At the DFT-r2SCAN level, Sr4Hf3O10 (I4/mmm) (at 15 GPa) shows a computed band gap Eg of 4.39 eV.
At the DFT-HSE06 level, Ta6Pd7 (R-3m) shows a V/N of 16.2 Å3/atom.
At the r²SCAN+rVV10 level, strontium lead hafnium oxide (SrPbHf2O6) (Imm2) (under biaxial strain of +1.5% in the (100) plane, other dimensions fixed) shows a computed band gap Eg of 4.05 eV.
At the PET-OMat-S (machine-learned potential) level, Ru7PtNi2 (P3m1) (remark: without LO-TO splitting) shows a top zone-centre optical mode of 265 cm-1.
According to TASK, Sr4GeSeI2 (P2/m) has an absorption edge at α = 10 μm⁻¹ of 2.249 eV, a reflectance R at λ = 589 nm of 19.37 %, an index of refraction n for 589 nm light of 2.522, an extinction coefficient at 589 nm of 0.327, an index of refraction n for 193 nm light of 1.945 and an extinction coefficient at 193 nm of 0.872.
According to OFR2, 1T-niobium ditelluride (remark: doubtful: it includes the strain energy of another functional's geometry) has a heat of formation of -0.48 eV/atom.
At the DFT-r2SCAN level, K2PdF3Cl (Amm2) (remark: without LO-TO splitting) shows a top zone-centre optical mode of 516 cm-1.
At the DFT-PBEsol level, the Mg-La-Ni-Al compound MgLaNi2Al2 (P-3m1) shows a V/N of 18.1 Å3/atom.
According to optPBE-vdW, barium gold zinc phosphide (Ba3Au2Zn2P4) (P-3m1) (under biaxial strain of -3% in the (0001) plane, other dimensions fixed) (remark: doubtful) has an elastic strain energy of 21.28 meV atom⁻¹.
At the DFT-PBEsol level, uranium ruthenium boride (URuB4) (Cmmm) (+3% [001] uniaxial strain, lateral dimensions fixed) shows a density of states N(E) averaged over approximately EF ± 0.4 eV of 0.991 states/eV per atom, an elastic strain energy of 12.26 meV atom⁻¹ and a uniaxial stress (tension positive) of 12.73 GPa.
At the GLLB-SC level, InAl5As3P3 (P3m1) shows a computed direct gap Eg,dir of 2.154 eV.
According to PBEsol+D3(BJ), Ba2CaSeO6 (Fm-3m) has a heat of formation of -2.41 eV/atom.
According to DFT-PBEsol, cesium silver rhodium fluoride (Cs2AgRhF6) (Fm-3m) has a computed direct gap Eg,dir of 1.180 eV.
At the DFT-r2SCAN level, the Ru-Co compound Ru2Co5 (R-3m) shows a V/N of 11.9 Å3/atom.
At the HISS level, the Mo-Mn-Fe-Ga compound MoMnFeGa (P-43m) shows a computed band gap Eg of 0.30 eV.
At the DD-RSH-CAM level, CuC2N3 (copper(I) dicyanamide) (Pnma) (+2% equibiaxial strain in (001)) shows a computed band gap Eg of 5.66 eV.
According to DFT-HSE06, the Cu-Pb compound Cu6Pb (R-3m) has a density of states N(E) averaged over approximately EF ± 0.2 eV of 0.229 states/eV per atom, a second-order elastic constant C11 of 166.1 GPa, a second-order elastic constant C12 of 76.28 GPa, a second-order elastic constant C13 of 74.06 GPa, a second-order elastic constant C33 of 102.1 GPa and a second-order elastic constant C44 of 22.15 GPa.
According to DD-RSH-CAM, calcium hafnium sulfide (Ca2HfS4) (Pbam) has a computed band gap Eg of 2.64 eV.
According to HSE12, lanthanum iron zinc carbide (LaFe2Zn2C) (P4/mmm) (remark: doubtful; without LO-TO splitting) has a top zone-centre optical mode of 492 cm-1.
At the PBEsol0 level, HfSn2Se3S3 (R3) shows a computed direct gap Eg,dir of 2.193 eV.
At the r²SCAN+SOC level, 1T-palladium diselenide (P-3m1) (shear strain of +2.4% between the [0001] and [1-100] directions) shows a computed band gap Eg of 0.00 eV. In experiments on unstrained PdSe2 (layered pentagonal, Pbca), the band gap is 0.5 eV (optical transmission and reflection).
At the RPA@r²SCAN level, BaAl2GeO6 (R-3) shows a heat of formation of -2.93 eV/atom.
According to evGW@r²SCAN, barium strontium oxide (BaSrO4) (C2/m) (at 16 gigapascals) has a computed band gap Eg of 5.13 eV.
At the DFT-PBEsol level, Cr3B4 (Immm) (at 4 GPa) shows a density of states N(E) averaged over approximately EF ± 0.2 eV of 0.631 states/eV per atom.